Computed values

Pb<sub>2</sub>Zr<sub>2</sub>P<sub>3</sub>Cl<sub>3</sub> (P-6m2, no. 187), on the lattice of Pb2Ti2P3Cl3; DFT-PBE; theoretical bandgap energy: 0.00 eV
Cs<sub>2</sub>SnPbI<sub>6</sub> (cesium tin lead iodide) (P4/mmm, no. 123); GW (G₀W₀@PBE); theoretical bandgap energy: 1.06 eV; vs experimental value: Cs2SnPbI6 (alloy, Pnma): band gap 1.35 eV (film, optical absorption onset)
FePtPd<sub>2</sub> intermetallic (Fm-3m, no. 225), at 2 GPa; DFT-PBEsol; theoretical bandgap energy: 0.00 eV
CaPd<sub>2</sub>ZrSn<sub>2</sub> intermetallic (R3m, no. 160); DFT-PBE; theoretical bandgap energy: 0.00 eV
Li2MgMn3O8 (R-3m); DFT-HSE06; theoretical bandgap energy: 3.42 eV
LaCu<sub>2</sub>Si<sub>2</sub> (lanthanum copper silicide) (I4/mmm, no. 139), +4.5% uniaxial strain along [110]; r2SCAN+D3(BJ); theoretical bandgap energy: 0.00 eV; vs experimental value: unstrained LaCu2Si2 (ThCr2Si2 type, I4/mmm): band gap 0 eV (a metal, no gap)
tetragonal ZrO<sub>2</sub>; DFT (LDA); theoretical bandgap energy: 3.89 eV; vs experimental value: band gap 5.8 eV (tetragonal)
CdZnS<sub>2</sub> (cadmium zinc sulfide) (P-4m2, no. 115), +1% biaxial strain in the (110) plane; DFT-PBE; theoretical bandgap energy: 1.30 eV
Si5GeP8 (Cc); DFT-PBEsol; theoretical bandgap energy: 0.50 eV
GeSi<sub>9</sub>C<sub>4</sub> (Cm, no. 8); AM05; theoretical bandgap energy: 0.00 eV
MoWN2 (P-6); DFT-r2SCAN; theoretical bandgap energy: 0.00 eV
NaLiSO (P3m1, no. 156); HSE06@PBE; theoretical bandgap energy: 1.49 eV
Sc<sub>2</sub>InN<sub>3</sub> (scandium indium nitride) (P-3m1, no. 164); DFT-PBEsol; theoretical bandgap energy: 0.95 eV
4H hexagonal Ag, +3% shear strain between [0001] and [11-20]; DFT-PBE; theoretical bandgap energy: 0.00 eV; vs experimental value: unstrained Ag (Fm-3m): band gap 0 eV (a metal, no gap)
IrNi<sub>3</sub>Si<sub>4</sub> (iridium nickel silicide) (Pm, no. 6), +1.5% biaxial strain in the (010) plane; rSCAN; theoretical bandgap energy: 0.00 eV
Cs<sub>2</sub>SeBr<sub>6</sub> (Fm-3m, no. 225), +2.4% uniaxial strain along [111], other dimensions held; HSE06@PBE; theoretical bandgap energy: 2.56 eV
BiSbTe<sub>3</sub>, sheet, +0.8% biaxial strain in its plane; HSEsol; theoretical bandgap energy: 1.05 eV
InY<sub>3</sub>Al<sub>2</sub>N<sub>6</sub> (indium yttrium aluminum nitride) (P3m1, no. 156); rSCAN; theoretical bandgap energy: 1.53 eV
Y2TaNbO8 (P2); GW (G₀W₀@PBE); theoretical bandgap energy: 5.32 eV
Te2As2S (C2/m), +1.2% biaxial strain in the (100) plane; PBE0@PBE (remark: doubtful: the step to a band edge, which was taken from another method's bands, may not hold here); theoretical bandgap energy: 1.10 eV
PbZnTe<sub>2</sub> (lead zinc telluride) (P-4m2, no. 115); DFT-HSE06; theoretical bandgap energy: 0.69 eV
LaPrCl<sub>6</sub> (lanthanum praseodymium chloride) (P-6, no. 174); DFT-HSE06; theoretical bandgap energy: 4.54 eV
Bi<sub>5</sub>SbSe<sub>4</sub>Te<sub>5</sub> (Cm, no. 8), +1.2% biaxial strain in the (001) plane; HSE06@PBE; theoretical bandgap energy: 0.26 eV
AuPF<sub>4</sub> (Cmmm, no. 65); HSE06@PBE; theoretical bandgap energy: 0.00 eV
ZrTiSe<sub>4</sub> (zirconium titanium selenide) (P2<sub>1</sub>/m, no. 11); DFT-HSE06; theoretical bandgap energy: 0.91 eV
Ga2S2Te (I41md); DFT-r2SCAN; theoretical bandgap energy: 2.39 eV
La<sub>2</sub>NiSnO<sub>6</sub> (lanthanum nickel tin oxide) (P2<sub>1</sub>/c, no. 14), +1% biaxial strain in the (001) plane; r2SCANh; theoretical bandgap energy: 4.00 eV
BiTeCl (P6<sub>3</sub>mc, no. 186), +1% biaxial strain in the (0001) plane; HSE06@PBE; theoretical bandgap energy: 1.60 eV; vs experimental value: unstrained BiTeCl (polar hexagonal layered, P63mc): band gap 0.7 eV (optical spectroscopy)
Zr<sub>2</sub>Al intermetallic (I4/mcm, no. 140), +1% biaxial strain in the (001) plane, other dimensions held; WC; theoretical bandgap energy: 0.00 eV; vs experimental value: unstrained Zr2Al (phase not stated): band gap 0 eV (metallic, no gap)
Ba<sub>4</sub>Bi<sub>3</sub> intermetallic (I-43d, no. 220); TPSS; theoretical bandgap energy: 0.00 eV
tetragonal ZrOS (P4/nmm, no. 129); DFT-r2SCAN; theoretical bandgap energy: 1.20 eV
Ti<sub>2</sub>TaW<sub>3</sub> intermetallic (P3m1, no. 156); DFT-r2SCAN; theoretical bandgap energy: 0.00 eV